Q: What does DFT (PBE) give for the (010) surface of CuGaSeTe (Cc) (12.5 Å film)?
A: The EA is 4.1 eV.

Q: What does DFT (PBEsol) give for the neutral point defect V(Ge) (site 1 of 3) in Ge₃Si₅ (#156) (32-atom cell) (remark: doubtful)?
A: The M_tot per cell is 0.102 μB and the largest local spin magnetic moment μ_spin is 0.023 μB.

Task: estimate the rVV10 result for a sheet of MoSeTe (Pnma) (1 layer).
Answer: ionization potential (IP) 5.1 eV

Task: estimate the PET-MAD-S 1.6 (machine-learned potential) result for AuLiPt₂Ba₄As₄ (#44).
Answer: ΔH_f -1.1 eV atom⁻¹

Q: What does DFT (PBEsol) give for the (10-10) surface of MgAl (R-3m) (14.0 Å film)?
A: The density of states within about 0.2 eV of the Fermi energy is 0.446 states/eV per atom.

Q: What does DFT (PBE) give for a (110) slab of InN (about 11 Å thick, with Ga for the outermost In)?
A: The theoretical electronic band gap is 0.4 eV.

Q: What does DFT (PBE) give for the neutral point defect V(N) (next to 3 Si) in Ge₃Si₃N₈ (#174) (28-atom cell)?
A: The largest local spin magnetic moment μ_spin is 0.047 μB.

Q: What does DFT (PBEsol) give for a neutral P-on-In antisite (next to 2 As, 2 P and 2 Sb) in In4PAs2Sb (Cmmm) (32-atom cell, from the pure elements)?
A: The defect formation energy is 0.5 eV.

Experiment gives Si (Fd-3m) a volume of 20.02 Å³/atom (diffraction).
Q: What does DFT (PBE) give for diamond cubic Si (#227)?
A: The mean atomic volume is 20 Å3/atom.

Task: estimate the DFT (PBE) result for the point defect In(Hg) (site 2 of 2) in HgCd₂S₃ (#156) (1 in 6) (remark: doubtful: it includes the strain energy of another functional's geometry).
Answer: substitutional energy -0.6 eV

Q: What does DFT (PBE) give for Ga₂AlP₃ (#36)?
A: The theoretical electronic band gap is 1.6 eV.

Task: estimate the r2SCAN+rVV10 result for SnZnTe2 (R3m).
Answer: theoretical smallest direct gap 0.542 eV